Computed values

HP-clinoenstatite MgSiO$_3$, at 2 GPa; r2SCAN meta-GGA (remark: without LO-TO splitting); highest optical phonon frequency at Γ: 1083 cm⁻¹; vs expt.: MgSiO3 (R-3) at ambient pressure: highest zone-centre phonon 802 cm⁻¹ (powder, 293 K, Raman spectroscopy)
CdAl2SeTe3 (space group P1), +3% uniaxial strain along [010]; r2SCAN meta-GGA (remark: without LO-TO splitting); highest optical phonon frequency at Γ: 345 cm⁻¹
L12 Fe3Ga (space group Pm-3m); PET-OMat-S (machine-learned potential) (remark: without LO-TO splitting); highest optical phonon frequency at Γ: 276 cm⁻¹
orthorhombic FeNbTi (space group Imma, orthorhombic); DFT (PBEsol) (remark: without LO-TO splitting); highest optical phonon frequency at Γ: 355 cm⁻¹
tetragonal La$_2$PSb (space group P4/mmm, tetragonal); r2SCAN meta-GGA (remark: without LO-TO splitting); highest optical phonon frequency at Γ: 161 cm⁻¹
tetragonal Na$_2$RbH$_2$F (space group I4/mmm, tetragonal); HSE06 hybrid DFT (remark: without LO-TO splitting); highest optical phonon frequency at Γ: 963 cm⁻¹
trigonal ZnCdSSe (space group P3m1, trigonal); DFT (PBEsol) (remark: without LO-TO splitting); highest optical phonon frequency at Γ: 323 cm⁻¹
monoclinic Hg$_4$ZnSSeTe$_3$ (space group Cm, monoclinic); r2SCAN meta-GGA (remark: without LO-TO splitting); highest optical phonon frequency at Γ: 233 cm⁻¹
AgLaCuGa2 (space group I-4m2); MACE-MPA-0 (machine-learned potential) (remark: without LO-TO splitting); highest optical phonon frequency at Γ: 183 cm⁻¹
rhombohedral AlIn$_3$PSb$_3$ (space group R3m, rhombohedral), using the Ga$_3$AlPSb$_3$ cell parameters; DFT (PBEsol) (remark: without LO-TO splitting); highest optical phonon frequency at Γ: 472 cm⁻¹
tetragonal CoTiSb (space group P4/nmm, tetragonal); r2SCAN meta-GGA (remark: without LO-TO splitting); highest optical phonon frequency at Γ: 267 cm⁻¹; vs expt.: CoTiSb (half-Heusler, F-43m): highest zone-centre phonon 264 cm⁻¹ (300 K, Raman spectroscopy)
Sr2AuAl (space group R3m); r2SCAN meta-GGA (remark: without LO-TO splitting); highest optical phonon frequency at Γ: 258 cm⁻¹
hexagonal ZrN (space group P$\bar{6}$2m, hexagonal); r2SCAN meta-GGA (remark: without LO-TO splitting); highest optical phonon frequency at Γ: 685 cm⁻¹
BiHBr2 (space group P63/mmc); r²SCAN+D3(BJ) (remark: without LO-TO splitting); highest optical phonon frequency at Γ: 787 cm⁻¹
monoclinic CdBa$_2$B$_2$O$_6$ (space group C2/m, monoclinic), +1% [010] uniaxial strain; r2SCAN meta-GGA (remark: without LO-TO splitting); highest optical phonon frequency at Γ: 1227 cm⁻¹
LaTlSe2 (space group R-3m); HSE06 hybrid DFT (remark: without LO-TO splitting); highest optical phonon frequency at Γ: 154 cm⁻¹
tetragonal InCu$_2$Rh (space group P4/mmm, tetragonal), -1.2% [001] uniaxial strain; HSE06 hybrid DFT (remark: without LO-TO splitting); highest optical phonon frequency at Γ: 218 cm⁻¹
hexagonal TlAgS (space group P$\bar{6}$m2, hexagonal); MACE-MPA-0 (machine-learned potential) (remark: without LO-TO splitting); highest optical phonon frequency at Γ: 177 cm⁻¹
orthorhombic Li$_3$Na$_3$TePo$_2$ (space group Imm2, orthorhombic), +2.25% [001] uniaxial strain; DFT (PBEsol) (remark: without LO-TO splitting); highest optical phonon frequency at Γ: 252 cm⁻¹
monoclinic V$_2$MgS$_4$ (space group C2/m, monoclinic), using the MgV$_2$Se$_4$ cell parameters; DFT (PBEsol) (remark: without LO-TO splitting); highest optical phonon frequency at Γ: 424 cm⁻¹
rhombohedral ZnSn$_2$Cd$_2$Se$_5$ (space group R3m, rhombohedral); PET-MAD-S 1.6 (machine-learned potential) (remark: without LO-TO splitting); highest optical phonon frequency at Γ: 205 cm⁻¹
Sn2SSe3 (space group C2/m); r²SCAN+D3(BJ) (remark: without LO-TO splitting); highest optical phonon frequency at Γ: 302 cm⁻¹
monoclinic C$_2$H$_2$O$_4$ (space group P2$_1$/c, monoclinic), at 2 GPa; r²SCAN+D3(BJ) (remark: without LO-TO splitting); highest optical phonon frequency at Γ: 2814 cm⁻¹
rhombohedral SnMn$_2$ZnO$_6$ (space group R3, rhombohedral); DFT (PBEsol) (remark: without LO-TO splitting); highest optical phonon frequency at Γ: 575 cm⁻¹